First-principles data

- LaAl$_{2}$B$_{28}$ (lanthanum aluminum boride) (space group P1): DFT-r2SCAN bulk modulus 195 GPa
- intermetallic LaPd$_{4}$Ga$_{2}$Al (space group R$\bar{3}$m): DFT-r2SCAN bulk modulus 114 GPa
- MnSbSe$_{4}$ (space group C2/m): r2SCAN+rVV10 bulk modulus 36 GPa
- intermetallic Ti$_{3}$Ru$_{4}$Zn (space group R$\bar{3}$m): DFT-r2SCAN bulk modulus 223 GPa
- intermetallic CaPd$_{2}$InGa (space group P4/nmm): DFT-r2SCAN bulk modulus 86 GPa
- MgZr6Sn (space group P-6m2): DFT-r2SCAN bulk modulus 94 GPa
- Sc$_{3}$C$_{4}$ (scandium carbide) (space group P4/mnc): DFT-r2SCAN bulk modulus 143 GPa [experiment: bulk modulus = 144 GPa]
- Na2MgSi (space group P63/mmc): DFT-r2SCAN bulk modulus 31 GPa